Calculated properties

FrRb$_2$VTe$_4$ (I$\bar{4}$2m), cell parameters taken from FrRb$_2$TaTe$_4$ by HSE06 → mean distance to the nearest neighbour 2.952 Å, mean distance from the V site to its 4 nearest neighbours 2.494 Å
Ti6Ge2Pt (P-62m), on the lattice of Ti6Ge2Si by HISS+SOC → computed band gap 0.0 eV
Cr$_4$Al$_{11}$ (P$\bar{1}$), +3.6% uniaxial deformation along [100], cell otherwise fixed by TM → density of states within about 0.4 eV of the Fermi level 0.461 states/eV per atom, spin polarisation near the Fermi level -39.53 %, largest spin moment on one atom 1.818 μB
Ca$_3$SiN$_3$ (R$\bar{3}$) by HSE06 → formation energy -1.1 eV per atom
CsTlRuBr$_6$ (P4/nmm) by r2SCAN → density of states within about 0.4 eV of the Fermi level 0.420 states/eV per atom, spin polarisation near the Fermi level -99.60 %, largest spin moment on one atom 1.456 μB, energy relative to the F-43m order -7.026 meV/atom
LaFCl$_2$ (R3m), +1.5% uniaxial deformation along [1$\bar{1}$00], cell otherwise fixed by HSE06+D3 (remark: doubtful: two programs disagree under rev-vdW-DF2) → computed smallest direct gap 6.180 eV
RuO4 (C2/c) by HSE06+D3(BJ) (remark: doubtful) → hole mass (harmonic mean over directions) 4.251 m_e
TiSn$_2$SSe$_5$ (P3m1) by HSE06 → computed smallest direct gap 1.154 eV
TaAg$_2$ (P6$_4$22) by PET-MAD-S 1.6 (machine-learned potential) → volume 17 Å³ per atom
ScCu$_3$O$_6$ (Cmmm), uniaxial [010] strain of -1% by PBEsol+DMFT → largest lasting moment of a d shell in the paramagnet 0.398 μB, largest instantaneous moment of a d shell 1.013 μB, mass enhancement of the quasiparticles 1.626
ScAl6BP8 (P3m1) by PBEsol (remark: without LO-TO splitting) → highest zone-center phonon 682 cm⁻¹
AgPbSeF (P4/nmm), +1% biaxial strain in the (001) plane by PET-OMAD-S (machine-learned potential) → energy relative to the unstrained cell 1.007 meV/atom, mean in-plane stress, positive in tension 0.822 GPa
Cd$_3$BN$_3$ (P4/mmm) by LDA → density of states within about 0.2 eV of the Fermi level 0.079 states/eV per atom
Na$_2$SnMoN$_4$ (I$\bar{4}$) by LDA → electron effective mass 0.51 electron masses
CaAuIn (Pnma) by r2SCAN → lattice constant a 7.395 Å, lattice constant b 4.624 Å, lattice constant c 8.410 Å, density 8.127 g/cm³, mean distance to the nearest neighbour 2.910 Å, shortest distance from In to its first shell of neighbours 2.795 Å; vs measured: a = 7.382, b = 4.594, c = 8.394 Å (diffraction, on the paper's own axes)
Ga$_7$AlTe$_3$Se$_5$ (P3m1), (0001) in-plane biaxial strain of -0.75% by rev-vdW-DF2 → hole mass (harmonic mean over directions) 0.183 m_e, energy relative to the unstrained cell 1.049 meV/atom, mean in-plane stress, positive in tension -0.759 GPa
Pt$_5$NiAu$_4$ (P4/mmm) by PBEsol → reflectance at 589 nm 70.22 %, extinction coefficient at 193 nm 1.468
ScCuPb (P-62m), +0.8% biaxial strain in the (10-10) plane by TASK → density of states within about 0.2 eV of the Fermi level 0.165 states/eV per atom
TaW$_2$Mo$_3$ (I4/mmm) by optB88-vdW (remark: doubtful: it includes the strain energy of another functional's geometry) → formation energy -0.1 eV per atom
CoNiC2 (Pm) by r2SCAN → computed band gap 0.0 eV
Mn$_2$N (P$\bar{3}$1m), FM configuration by r2SCAN → density of states within about 0.2 eV of the Fermi level 0.414 states/eV per atom, spin polarisation near the Fermi level -11.42 %, largest spin moment on one atom 2.387 μB; vs measured: Mn2N (ξ-Fe2N type, Pbcn): ordered moment = 1.4 μB (for Mn, 230 K, neutron diffraction)
Fe$_3$IrN (Pm$\bar{3}$m) by r2SCAN-L → density of states within about 0.2 eV of the Fermi level 0.929 states/eV per atom, spin polarisation near the Fermi level -33.92 %, largest spin moment on one atom 2.607 μB
MnSO$_4$ (Cmcm), shear strain of +4.5% between the [010] and [100] directions by r2SCAN → magnetic moment 0.8 μB per atom
Nb$_3$Ru (Pm$\bar{3}$n), uniaxial [111] strain of -1% by PET-OMAD-S (machine-learned potential) → volume 17 Å³ per atom